Computed values

Formula & Symmetry & System & Functional & Remark & Result & lab value \\
\hline
VTi2Si6 & Fmmm & - & DFT-PBE & - & calculated band gap 0.00 eV & - \\
ordered SnS$_{0.5}$Se$_{1.5}$ & #187 & - & DFT-PBE & doubtful & electronic DOS in a window of about ±0.4 eV centered on the Fermi energy 0.386 states/eV per atom & - \\
hcp V & P63/mmc & - & DFT (LDA) & - & average volume per atom 12.9 Å^3/atom & V (Im-3m): volume 13.78 Å³/atom (diffraction) \\
GaInPSb & #160 & - & DFT-PBE & - & lattice parameter a 4.286 Å; cell parameter along the c axis 21.43 Å; density ρ 4.929 g/cc; avg. NN distance r$_{NN}$ 2.594 Å; shortest Ga–neighbor distance in the first coordination shell 2.558 Å; maximum first-shell bond length around gallium 2.693 Å & - \\
hafnium tantalum zirconium nitride (HfTaZrN$_3$) & #156 & - & DFT-PBEsol & - & electronic DOS in a window of about ±0.2 eV centered on the Fermi energy 0.355 states/eV per atom & - \\
disilver carbonate (Ag$_2$CO$_3$) & #15 & - & DFT-PBE & - & calculated direct band gap 1.643 eV & - \\
AuHO$_2$ & - & atomically thin sheet & DFT-PBE & - & cell length b 4.587 Å; thickness d from the bottommost to the topmost atom 1.129 Å; shortest H–neighbor distance in the first coordination shell 1.067 Å; maximum first-shell bond length around hydrogen 1.067 Å & - \\
Bi$_2$GeTe$_4$ & - & atomically thin sheet, both in-plane lattice constants changed by +2% & PET-OMat-S (machine-learned potential) & without LO-TO splitting & highest-frequency Γ mode without LO–TO splitting 140 cm⁻¹ & - \\
TaW$_2$ intermetallic & #139 & - & DFT-PBEsol & - & lattice parameter a 3.185 Å; cell parameter along the c axis 9.610 Å; density ρ 18.68 g/cc; avg. NN distance r$_{NN}$ 2.745 Å & - \\
B$_2$GeMnNi$_4$ & #140 & - & DFT-PBE & - & average volume per atom 10.2 Å^3/atom & - \\
Cd$_2$ISb & - & atomically thin sheet & PBE+D3(BJ) & doubtful & ionization energy 4.04 eV & - \\
AuSn$_3$ intermetallic & #123 & - & DFT-PBE & - & formation enthalpy 0.16 eV/atom & - \\
Sb2Te3 & R-3m & - & PET-OMAD-S+D3(BJ) (machine-learned potential) & without LO-TO splitting & highest-frequency Γ mode without LO–TO splitting 163 cm⁻¹ & highest zone-centre phonon 165 cm⁻¹ (rhombohedral, Raman spectroscopy) \\
scandium thallium telluride (ScTlTe$_2$) & #140 & - & DFT-PBEsol & - & formation enthalpy -0.72 eV/atom & - \\
Na2Pb6BiSbO12 & R-3 & - & DFT-HSE06 & - & calculated band gap 2.07 eV & - \\
CaCu5-type lanthanum pentanickel & - & (0001) plane strained biaxially by +1% & DFT-PBEsol & - & average volume per atom 13.8 Å^3/atom & unstrained LaNi5 (P6/mmm): volume 14.46 Å³/atom (diffraction) \\